MACE-MPA-0 (machine-learned potential) predicts that monoclinic BiKO6TiZr [Cm] (remark: without LO-TO splitting) has a highest phonon wavenumber at q = 0 (without LO–TO splitting) of 814 1/cm. PET-OMAD-S (machine-learned potential) predicts that cubic rubidium lead chloride Rb$_{2}$PbCl$_{6}$ [Fm$\bar{3}$m, No. 225] (remark: without LO-TO splitting) has a highest phonon wavenumber at q = 0 (without LO–TO splitting) of 266 1/cm. GGA-PBEsol gives trigonal tin zinc oxide SnZnO$_{2}$ [P3m1, No. 156] (remark: without LO-TO splitting) a highest phonon wavenumber at q = 0 (without LO–TO splitting) of 478 1/cm. rigid-ion Morse (force field) gives Ca2SnZrO6 [Fm-3m] (remark: without LO-TO splitting) a highest phonon wavenumber at q = 0 (without LO–TO splitting) of 990 1/cm. GGA-PBEsol gives rhombohedral Si$_{2}$GeSn [R3m, No. 160] (remark: without LO-TO splitting) a highest phonon wavenumber at q = 0 (without LO–TO splitting) of 383 1/cm. PET-OMat-S (machine-learned potential) gives orthorhombic PtPdHf$_{2}$GeSi [Pmm2, No. 25] (remark: without LO-TO splitting) a highest phonon wavenumber at q = 0 (without LO–TO splitting) of 277 1/cm. GGA-PBEsol gives cubic calcium chloride CaCl$_{2}$ [Fm$\bar{3}$m, No. 225] (+3% biaxial strain in the (001) plane) (remark: without LO-TO splitting) a highest phonon wavenumber at q = 0 (without LO–TO splitting) of 201 1/cm. PET-MAD-S 1.6 (machine-learned potential) predicts that A15 IrCr$_{3}$ (remark: without LO-TO splitting) has a highest phonon wavenumber at q = 0 (without LO–TO splitting) of 227 1/cm. GGA-PBE gives delafossite InCuO$_{2}$ [R$\bar{3}$m, No. 166] (remark: without LO-TO splitting) a highest phonon wavenumber at q = 0 (without LO–TO splitting) of 625 1/cm. As measured, it has a highest zone-centre phonon of 678 cm⁻¹ (3-layer polytype, powder, Raman). PET-MAD-S 1.6 (machine-learned potential) gives cubic Li$_{2}$CuBi intermetallic [Fm$\bar{3}$m, No. 225] (remark: without LO-TO splitting) a highest phonon wavenumber at q = 0 (without LO–TO splitting) of 332 1/cm. MACE-MPA-0+D3(BJ) (machine-learned potential) predicts that Pb2HfZrO6 [P4/mmm] (remark: without LO-TO splitting) has a highest phonon wavenumber at q = 0 (without LO–TO splitting) of 759 1/cm. GGA-PBEsol gives CaIn2P2 [P63/mmc] (remark: without LO-TO splitting) a highest phonon wavenumber at q = 0 (without LO–TO splitting) of 294 1/cm.